DFT results

Within r²SCAN, monoclinic Ag2SnTe2S [Cc, monoclinic] is found to have a net moment of 0.00 μB/atom. Within r²SCAN, Ti12Ga8N3 [R32] is found to have a bulk modulus of 150 GPa. tetragonal Fe3Pt4Al [P4/mmm, tetragonal] was studied in r²SCAN, where its energy of formation equals -0.52 eV/atom. Within r²SCAN, the (210) surface of elpasolite Cs2NaYF6 [Fm-3m] is found to have a surface energy of 0.43 J/m2. Within r²SCAN, the (01-12) surface plane of rhombohedral Mg2Ni3Si [R-3m, rhombohedral] (remark: on (01−12), with the saddle 0.71 eV below the gas) is found to have a barrier to splitting gaseous H2S in r2SCAN of 0.00 eV. Within r²SCAN, tetragonal Mg2CrRh5B2 [P4/mbm, tetragonal] is found to have a bulk modulus of 185 GPa. The (11-1) surface plane of monoclinic Ba2Pt2In [C2/c, monoclinic] (slab: large) was studied in r²SCAN, where its adsorption energy of OH by r2SCAN equals -2.08 eV, its adsorption energy of OOH by r2SCAN equals 0.88 eV and its adsorption energy of OH less that of OOH by r2SCAN equals -2.964 eV. Within r²SCAN, the (510) surface plane of monoclinic Ni3Sn4 [C2/m, monoclinic] (no spin) is found to have a surface energy of 1.05 J/m2. Within r²SCAN, orthorhombic TaVO5 [Pnma, orthorhombic] is found to have a volume of 16.4 Å³/atom. Experimentally, it has a volume of 16.19 Å³/atom (diffraction). Within r2SCAN+rVV10, tetragonal ScAsTe [P4/nmm, tetragonal] (elements: metals) is found to have an energy of the cheapest swap of two unlike atoms of 1.09 eV. Within r²SCAN, tetragonal HfCu2Si2 [I4/mmm, tetragonal] is found to have a shear modulus of 71 GPa and a Young's modulus of 186 GPa. Within r²SCAN, orthorhombic Mg5Pd6Si [Cmmm, orthorhombic] is found to have a shear modulus of 32 GPa and a Young's modulus of 87 GPa. trigonal Be35RhO36 [P3m1, trigonal] was studied in r²SCAN, where its energy of formation equals -2.85 eV/atom. Within LDA, orthorhombic Ca2AgAl [Cmcm, orthorhombic] is found to have a net moment of 0.00 μB/atom. Within PBE0, triclinic Ca7BiZr8(BO3)16 [P-1, triclinic] is found to have a density of 3.88 g/cm³ and an energy above competing phases of 36 meV/atom. Within r²SCAN, the (110) surface plane of tetragonal SrCa2Ti2O7 [I4/mmm, tetragonal] (remark: may be polar) is found to have a surface energy of 3.17 J/m2.